orthorhombic SrPbCuO₂F₂ (Cmcm, No. 63) | r²SCAN+rVV10 | volume: 14.5 Å³ per atom
tetragonal CdFeRh₄Al₂ (P4/mmm, No. 123) | MACE-MPA-0 (machine-learned potential) | volume: 14.4 Å³ per atom
orthorhombic TiWO₅ (Amm2, No. 38) | r2SCAN | volume: 13.0 Å³ per atom
tetragonal Ta₂Ru₄CoNi (P4/mmm, No. 123), -1% uniaxial strain along [001] | PBEsol | volume: 13.5 Å³ per atom
In2GaAlSb4 (Amm2), +0.5% biaxial strain in the (001) plane | PBEsol | volume: 31.9 Å³ per atom
orthorhombic Ti₂CrCN₂ (Fmm2, No. 42), at 8 GPa | PET-OMat-S (machine-learned potential) | volume: 9.2 Å³ per atom
tetragonal Fe₄CoPd₂Ni (I4/mmm, No. 139), +2.4% biaxial strain in the (001) plane | PBEsol | volume: 12.3 Å³ per atom
Pd2Se (P63/mmc) | PBEsol | volume: 16.9 Å³ per atom
monoclinic C₇H₁₂Cl₆N₆O₆ (C2, No. 5), at 2 GPa | r²SCAN+D4 | volume: 10.6 Å³ per atom [experiment: C7H12Cl6N6O6 (C2) at ambient pressure: volume = 12.30 Å³/atom (295 K, diffraction)]
triclinic C₈H₈O₂Te₂ (P1̄, No. 2) | r²SCAN+D3(BJ) | volume: 11.5 Å³ per atom
VGa2 (P6222) | r²SCAN+rVV10 | volume: 14.7 Å³ per atom
tetragonal LiZrNiIn (P4₂22, No. 93) | PBEsol | volume: 16.3 Å³ per atom
UPd4Sn (F-43m) | r2SCAN (remark: doubtful) | volume: 18.2 Å³ per atom
trigonal IrCu₄Ag (P3m1, No. 156) | optB86b-vdW | volume: 13.3 Å³ per atom
pyrochlore Lu₂Pt₂O₇, -2.4% biaxial strain in the (111) plane | r2SCAN | volume: 11.4 Å³ per atom
tetragonal Mg₄Sc₆HfZr (I4/mmm, No. 139), -2% biaxial strain in the (001) plane | HSE06 | volume: 23.4 Å³ per atom
trigonal Ba₃CaSn₂O₉ (P3̄m1, No. 164), -3% biaxial strain in the (10-10) plane | r2SCAN | volume: 14.8 Å³ per atom
Hf6InGaN (P3m1) | PBEsol | volume: 18.4 Å³ per atom
rhombohedral SrLa₂HfO₆ (R3̄, No. 148) | r2SCAN | volume: 15.8 Å³ per atom
Ca2LuRuO6 (P4/mmm) | PBEsol | volume: 13.1 Å³ per atom
tetragonal MoRu₅Si₄ (P4/mmm, No. 123) | SevenNet-0 (machine-learned potential) | volume: 13.2 Å³ per atom
monoclinic In₂TeS₄ (C2/m, No. 12) | r²SCAN+D3(BJ) | volume: 25.9 Å³ per atom
rhombohedral NaLi₅O₆ (R32, No. 155) | PBEsol | volume: 9.2 Å³ per atom
trigonal zirconium(IV) molybdate (P3̄m1, No. 164) | r²SCAN+D3(BJ) | volume: 15.6 Å³ per atom [experiment: ZrMo2O8 (C2/c): volume = 13.00 Å³/atom (diffraction)]
rhombohedral TaMoS₂Te₂ (R3m, No. 160) | r²SCAN+D3(BJ) | volume: 22.4 Å³ per atom
Ti6PdSe2 (P-62m) | PBEsol | volume: 15.8 Å³ per atom
trigonal PdAu₃Ga₆ (P3m1, No. 156), at 16 GPa | PBEsol | volume: 16.3 Å³ per atom
trigonal MgLaNi₂As₂ (P3̄m1, No. 164) | SCAN | volume: 17.0 Å³ per atom
C2H3CuClN (P21/m) | rev-vdW-DF2 | volume: 12.6 Å³ per atom
tetragonal SrAg₂S₂ (I4₁/amd, No. 141), +0.75% uniaxial strain along [100] | HSE06 | volume: 24.4 Å³ per atom
orthorhombic Pb₂Cd₃SeTe₄ (Immm, No. 71) | SevenNet-0 (machine-learned potential) | volume: 30.5 Å³ per atom
rhombohedral CdAl₄Sb₄Se (R3m, No. 160), -1.2% uniaxial strain along [11-20] | PBEsol | volume: 28.9 Å³ per atom